Within MACE-MPA-0 (machine-learned potential), rock salt CTa (ε_biax = -0.8% in the (001) plane) is found to have a volume of 11.0 Å³ per atom. When unstrained CTa (Fm-3m) is measured, the volume is 11.04 Å³/atom (diffraction). Within GGA-PBEsol, Eu2O2S (P-3m1) is found to have a net magnetic moment of 2.40 μB per atom. Within PET-OMat-S (machine-learned potential), W2S3 (P21/m) (-0.5% biaxial strain in the (001) plane) is found to have an energy relative to the unstrained cell of 0.456 meV/atom and a mean in-plane stress, positive in tension of -0.817 GPa. Co2Hf3Ru (P-3m1) was studied in r2SCAN meta-GGA (remark: doubtful: it includes the strain energy of another functional's geometry), where its formation energy equals -0.57 eV per atom. Within r2SCAN meta-GGA, Mg3OSe2 (Immm) is found to have a mean electron effective mass of 0.22 electron masses. BiScSe3 (P2_1/m) was studied in r2SCAN meta-GGA, where its lowest optical phonon at the zone centre (negative if imaginary) equals 35.89 cm⁻¹, its mean electronic relative permittivity equals 9.787 and its long-wavelength refractive index (mean over directions) equals 3.128. Within DFT-LDA, Al5RhZr (P4/mmm) (-2.4% (100) biaxial strain, out-of-plane dimension fixed) is found to have a density of states within about 0.2 eV of the Fermi level of 0.315 states/eV per atom, an energy relative to the unstrained cell of 20.41 meV/atom and a mean in-plane stress, positive in tension of -8.699 GPa. C5H5NO3S (P21/c) (at 4 GPa) was studied in HSE06+D3(BJ), where its volume equals 8.4 Å³ per atom. In experiments on C5H5NO3S (P21/c) at ambient pressure, the volume is 10.26 Å³/atom (298 K, diffraction). Na2Li2ZrS2O2 (C2/m) was studied in HSE06 hybrid DFT, where its formation energy equals -1.91 eV per atom. Within GGA-PBEsol, CuGeInS4 (I-4) is found to have a volume of 21.7 Å³ per atom. Within PET-OMat-S (machine-learned potential), Fe3In4Mn2 (P-3m1) (at 12 gigapascals) is found to have a volume of 14.2 Å³ per atom. Within optPBE-vdW, CuIn3La4 (P4/mmm) is found to have a density of states within about 0.2 eV of the Fermi level of 0.950 states/eV per atom. Cs2PbTe2 (Ibam) was studied in HSE06 hybrid DFT, where its calculated smallest direct gap equals 2.111 eV. Within r2SCAN meta-GGA, C6TiW3Zr2 (P4mm) is found to have a volume of 11.2 Å³ per atom. Be2HgZn2Te5 (I-4m2) was studied in HSE06 hybrid DFT, where its calculated band gap equals 2.05 eV. Within PET-OMat-S (machine-learned potential), AlIn6N7 (I4/mmm) is found to have an elastic constant C44 of 123.3 GPa, a Poisson's ratio (Hill average) of 0.251, a longitudinal speed of sound in a polycrystal of 6.088 km/s, a transverse speed of sound in a polycrystal of 3.511 km/s and an elastic Debye temperature of 499.9 K.